DFT results

Al1 Ga4 N3 P2 (space group Cm); PBEsol; volume: 14.3 Å³ per atom
tetragonal tin monoxide, sheet, 2-layer slab; LDA; ionization potential: 4.70 eV [expt.: SnO (P4/nmm): ionisation energy 4.65 eV (film, p-type, measured in air, photoelectron spectroscopy in air)]
ordered Si0.5Ge0.5 (space group Pmma), (1 0 0) slab, H-terminated 15.8 Å slab; HSE06@PBE; calculated band gap: 1.37 eV [expt.: Si0.5Ge0.5 (alloy, amorphous): optical gap 1.43 eV (film, hydrogenated a-Si,Ge:H, about 50 at.% Ge, magnetron sputtered, Tauc plot)]
Ag1 Br2 Cu1 (space group R3m); PET-OMat-S (machine-learned potential); formation energy: -0.39 eV per atom
Al1 Ga1 O3 (space group R-3); PET-OMAD-S (machine-learned potential); volume: 9.1 Å³ per atom
As4 I3 P3 (space group Cm), sheet, 4-layer slab; PBE+D3(BJ); mean distance to the nearest neighbour: 2.560 Å; height between the outermost atoms: 29.05 Å; mean spacing of the layers: 7.675 Å
ordered Ga0.5Al0.5As (space group P3m1), Pb(Ga) (site 2 of 3), substitution level 1/9; PBEsol; substitution energy: 1.52 eV
Zr2TaNbN4 (space group Pmm2), Sc substituting for Zr (site 1 of 2), 12.5% Sc; r²SCAN; lattice constant a: 3.061 Å; lattice constant b: 5.513 Å; lattice constant c: 5.337 Å; mean distance from the doped site to its 6 nearest neighbours: 2.276 Å; change in volume per atom: -0.376 %
orthorhombic platinum silicide (space group Pnma), (0 0 1) slab, 8.9 Å thick layer; PBEsol; density of states within about 0.2 eV of the Fermi level: 0.383 states/eV per atom
Ag3 Cd3 In2 (space group Fmmm); r²SCAN; mean distance from Cd to its 12 nearest neighbours: 3.055 Å
ordered CdSe0.5Te0.5 (space group R3m), (11-20) slab, 8.9 Å thick layer; HSE06@PBE; electron affinity: 3.88 eV
Hf1 O8 Ti2 Zr1 (space group P422); r²SCAN; calculated band gap: 3.38 eV
titanium monosilicide (TiSi), (010) film, around 12 Å in thickness; SCAN; work function: 3.63 eV
ordered Hf0.5Zr0.5O2 (space group P-4m2), neutral V(Zr), cell size N_atoms = 24; PBE; net spin moment of the cell: 4 μB; largest spin moment on one atom: 0.643 μB
ordered GaSb0.25As0.75 (space group P-43m); PBEsol; Vickers hardness (empirical estimate): 5.692 GPa; longitudinal speed of sound in a polycrystal: 4.593 km/s; transverse speed of sound in a polycrystal: 2.647 km/s; elastic Debye temperature: 302.8 K
magnesium silicide (Mg2Si) (space group Fm-3m), neutral Si(Mg), Mg-rich environment, 24 atoms per supercell; r²SCAN; formation energy: 2.49 eV
Ga1 In3 S1 Se3 (space group P3m1), biaxially strained by -3% in the ordered crystal's own (0001) plane; r2SCANh; calculated widest gap near the Fermi level: 1.936 eV; calculated gap between filled and empty levels: 1.936 eV
monoclinic dicopper tin trisulfide, (0 1 0) slab, 11.4 Å thick layer; PBEsol; surface energy: 0.50 J/m²
Cd12 S9 Se2 Te1 (space group P31m); Stillinger-Weber (force field); transverse speed of sound in a polycrystal: 2.684 km/s; elastic Debye temperature: 299.1 K
Mg1 O4 Si1 Zn1 (space group I212121), neutral V(Si), cell size N_atoms = 28; PBEsol; mean outward shift of the defect site's first shell of neighbours: 0.198 Å; largest shift of a host atom: 0.575 Å
Mo2 N3 Ru1 (space group Cc); r²SCAN; lattice constant a: 2.882 Å; lattice constant b: 15.09 Å; lattice constant c: 5.502 Å
Bi1 S3 Sb1 (space group Cm), sheet, 2-layer slab; PBE+D3(BJ); mean distance to the nearest neighbour: 2.564 Å; height between the outermost atoms: 15.48 Å; mean spacing of the layers: 8.903 Å
Al3 In3 S2 Se4 (space group Cm); PBE+D3(BJ); mean distance from Al to its 4 nearest neighbours: 2.495 Å
thortveitite-type scandium disilicate, Sb(Si), substitution level 1/6; PBEsol; net spin moment of the cell: 1 μB; largest spin moment on one atom: 0.171 μB
C2 N1 Nb1 Zr2 (space group P-3m1); PBEsol; bulk modulus: 271 GPa
WGeSi (space group I4mm), (110) surface, 7.0 Å film; PBE; mean distance to the nearest neighbour: 2.554 Å; distance between the film's outermost nuclei: 5.114 Å; shortest distance between two atoms: 2.500 Å
L12 lanthanum tristannide, As(Sn), substitution level 1/24; AM05; substitution energy: -0.01 eV
Ni2GeSi (space group Pmc21); PET-OMat-S (machine-learned potential); formation energy: -0.36 eV per atom
zirconium nitride chloride (ZrNCl) (space group R-3m), sheet, 1 monolayer; rev-vdW-DF2; calculated band gap: 1.91 eV [expt.: bulk ZrNCl (R-3m): band gap 2.5 eV]
ordered GaP0.5As0.5 (space group P3m1), (11-20) slab, 3.9 Å thick layer; PBEsol+D3(BJ); ionization potential: 5.57 eV
tetragonal silicon disulfide, (1 1 0) slab, 11.4 Å thick layer; HSE06; ionization potential: 7.51 eV
CsCl-type LiPd, (1 1 0) slab, 8.3 Å thick layer; revPBE; density of states within about 0.2 eV of the Fermi level: 0.344 states/eV per atom